First-principles data

delta-Y2S3 / PBEsol / ΔE_f: -2.14 eV/atom [experiment: formation enthalpy -1180 kJ/mol (298 K)]
Dy4GaSbS9 [Aea2] / PBE+D3 / ΔE_f: -1.66 eV/atom
rhombohedral perovskite CsGeCl3 / PBE0 / ΔE_f: -1.43 eV/atom
antiferroelectric KCN / optB88-vdW / ΔE_f: -0.42 eV/atom [experiment: KCN (Fm-3m): formation enthalpy -113 kJ/mol (298 K)]
Ba3Ta2Se9 (barium tantalum selenide) [P2_1/c] / optB88-vdW / ΔE_f: -1.37 eV/atom
NdPO4 [P21/c] / BEEF-vdW / ΔE_f: -3.00 eV/atom [experiment: formation enthalpy -1965 kJ/mol (monazite, powder, 298.15 K, high temperature drop solution calorimetry)]
LiYF4 [I41/a] / r2SCAN / ΔE_f: -4.07 eV/atom
Sr2InNbO6 [P21/c] / r²SCAN+D3 / ΔE_f: -2.94 eV/atom
Nb-Pt compound NbPt3 [P2_1/m] / LDA / ΔE_f: -0.70 eV/atom
Na2Be4(B2O5)(BO3)2 [P1] / vdW-DF2 / ΔE_f: -2.80 eV/atom
O3-LiCoO2 / vdW-DF3-opt2 / ΔE_f: -1.68 eV/atom [experiment: formation enthalpy -679.6 kJ/mol (powder, 300 K)]
tetragonal spinel LiZnNbO4 [P4_322] / revPBE / ΔE_f: -2.11 eV/atom
Na6Si3OS8 [P2_1/c] / optB88-vdW / ΔE_f: -1.30 eV/atom
Ba4Ge3S9Cl2 [P63] / r²SCAN0 / ΔE_f: -1.68 eV/atom
Heusler Ru2VSi / revPBE / ΔE_f: -0.55 eV/atom
NaAsS2 [P2_1/c] / PBEsol / ΔE_f: -0.60 eV/atom